First-principles data

crystal & symmetry & system & functional & remark & result & observed \\
\hline
LiCuO$_2$ & C2/m & (100) surface, 12.5 Å thin film & HSEsol & doubtful: the step to a band edge, which was taken from another method's bands, may not hold here & calculated energy gap 2.12 eV & - \\
ordered Ge$_{0.25}$Si$_{0.75}$ & C2/m & - & PET-MAD-S 1.6 (machine-learned potential) & - & cell volume per atom 20.8 Å³ per atom & - \\
Hf$_3$SSe$_5$ & R3 & - & rSCAN & - & reciprocal of the direction-averaged inverse hole effective mass 0.346 mₑ & - \\
rock-salt TiC & Fm-3m & (001) surface, 4.3 Å film & r²SCAN & - & work function φ 3.75 eV & work function = 3.8 eV ((001) face, experiment quoted from Oshima et al.) \\